Simulation summary

formula & symmetry & case & theory & remark & result & experiment \\
\hline
CuAg2C3N3S3 & Cm, no. 8 & - & DFT (PBEsol) & - & static dielectric constant κ 6 & - \\
PbGe7 & P-4m2 & - & optB86b-vdW & - & ΔHf 0.1 eV per atom & - \\
Na2CdTe2 & P3m1 & - & HSE06 hybrid DFT & - & calculated bandgap energy 1.4 eV & - \\
Nb2TiMo & F-43m, no. 216 & - & SCAN & - & density of electronic states g(E) within roughly 0.2 eV on either side of the Fermi level 1.478 states/eV per atom; average vF 4.484 10⁵ m/s & - \\
Y2IrSi & Amm2, no. 38 & - & rev-vdW-DF2 & - & density of electronic states g(E) within roughly 0.2 eV on either side of the Fermi level 0.664 states/eV per atom; average vF 3.214 10⁵ m/s & - \\
Sn3PtS6Se2 & P3m1 & +1.2% uniaxial strain along [11-20] & r²SCAN+D3(BJ) & - & mean transverse normal strain -0.362 % & - \\
Ca3EuSn8 & P-3m1, no. 164 & - & HISS & - & volume per atom 31 Å³/atom & - \\
CaAg3Au2 & Imm2, no. 44 & - & DFT-LDA & - & density of electronic states g(E) within roughly 0.4 eV on either side of the Fermi level 0.377 states/eV per atom & - \\
NbSnS2Se2 & P-3m1, no. 164 & under biaxial strain of -2.4% in the (0001) plane & HSE06+D3(BJ) & - & density of electronic states g(E) within roughly 0.2 eV on either side of the Fermi level 0.269 states/eV per atom; E_strain 14.67 meV/atom; average in-plane stress (σxx + σyy)/2 (tensile > 0) -4.840 GPa & - \\
MgIr2In & Fm-3m, no. 225 & - & DFT (PBEsol) & - & density of electronic states g(E) within roughly 0.2 eV on either side of the Fermi level 0.296 states/eV per atom; average vF 8.721 10⁵ m/s; G_Hill 89.10 GPa; VRH Young's modulus 230.5 GPa; elastic stiffness constant C11 264.0 GPa; elastic stiffness constant C12 146.7 GPa & - \\
cubic perovskite RbZnF3 & Pm-3m & - & DFT (PBEsol) & - & calculated bandgap energy 3.7 eV & - \\
Mn2FeAl & P4/mmm, no. 123 & - & HSE06 hybrid DFT & doubtful: it relaxed to a cell whose proportions differ from the given one's by over 8% & density of electronic states g(E) within roughly 0.2 eV on either side of the Fermi level 0.306 states/eV per atom; spin polarization around the Fermi energy -7.99 %; G_Hill 66.15 GPa; VRH Young's modulus 159.3 GPa; elastic stiffness constant C11 138.3 GPa; elastic stiffness constant C12 58.27 GPa & - \\
MgPt2Al & P4/mmm, no. 123 & - & HISS & - & bulk modulus 163 GPa & - \\
Sc4Al3N7 & R3m & - & BEEF-vdW & - & average electron effective mass 0.39 m_0 & - \\
Co2FeAl & Fm-3m & -3% biaxial strain in the (001) plane, other dimensions held & r2SCAN meta-GGA & - & density of electronic states g(E) within roughly 0.2 eV on either side of the Fermi level 0.202 states/eV per atom; average vF 7.720 10⁵ m/s; spin polarization around the Fermi energy 78.98 %; max. atomic spin moment ms 2.901 μ_B; E_strain 31.30 meV/atom; average in-plane stress (σxx + σyy)/2 (tensile > 0) -15.99 GPa & CoFe0.5Al0.5 (Pm-3m): ordered moment 2.68 μB (film, 10 nm, for Fe, 300 K, XMCD sum rules) \\
Mg3HgSe2Te2 & P3m1 & - & r2SCAN meta-GGA & - & ΔHf -1.0 eV per atom & - \\